[r²SCAN] ScNiAl₅ (P4/mmm, No. 123): average volume per atom = 16.0 Å³/atom
[GGA-PBEsol] SrBiCuS₃ (Cmcm, No. 63): average volume per atom = 22.0 Å³/atom
[GGA-PBEsol] KBiO₂ (C2/c, No. 15): average volume per atom = 18.8 Å³/atom; vs observed: volume = 18.92 Å³/atom (diffraction)
[MACE-MPA-0 (machine-learned potential)] FeCo₅Pd (R3m, No. 160): average volume per atom = 11.9 Å³/atom
[r²SCAN] LaAuAl₂ (C2/m, No. 12): average volume per atom = 22.6 Å³/atom
[GGA-PBEsol] Zr2Ti3C4N (Immm): average volume per atom = 10.9 Å³/atom
[GGA-PBEsol] Cd₂Hg₈SeS₃Te₆ (Pm, No. 6): average volume per atom = 31.1 Å³/atom
[EAM (force field)] Mg₂Cu (Fddd, No. 70) (remark: doubtful: it relaxed to a cell whose proportions differ from the given one's by over 8%): average volume per atom = 19.6 Å³/atom; vs observed: volume = 18.22 Å³/atom (diffraction)
[GGA-PBEsol] In₃Se₂S₂ (P1̄, No. 2): average volume per atom = 23.4 Å³/atom
[r²SCAN] UWC₂ (Pnma, No. 62): average volume per atom = 12.5 Å³/atom
[r²SCAN] V3Ag2 (I4/mmm): average volume per atom = 14.9 Å³/atom
[HSE06] Sc₂PSe (R3̄m, No. 166): average volume per atom = 19.4 Å³/atom
[r²SCAN] Ga₄AlBN₄BiSb (Cm, No. 8): average volume per atom = 14.9 Å³/atom
[r2SCAN-L] NbVMo₂Pt₈ (Fmmm, No. 69): average volume per atom = 15.4 Å³/atom
[r²SCAN] Hf₄VGa₃ (I4/mcm, No. 140): average volume per atom = 18.0 Å³/atom
[r2SCAN+rVV10] NbRh3Co3Al (Amm2): average volume per atom = 12.7 Å³/atom